Computed values

compound; case; method; result; measured
vysotskite (palladium(II) sulfide); -; MACE-MPA-0 (a learned potential that was trained on PBE), at its own relaxed structure and not DFT's; ΔEf -0.3 eV per atom; formation enthalpy = -75 kJ/mol (298 K, thermochemical tables)
B1 strontium sulphide; based on the r²SCAN-rVV10 crystal structure; G₀W₀@HSE06; theoretical smallest direct gap 5.11 eV; smallest direct gap = 4.83 eV (NaCl type, single crystal, 2 K, direct gap at X point)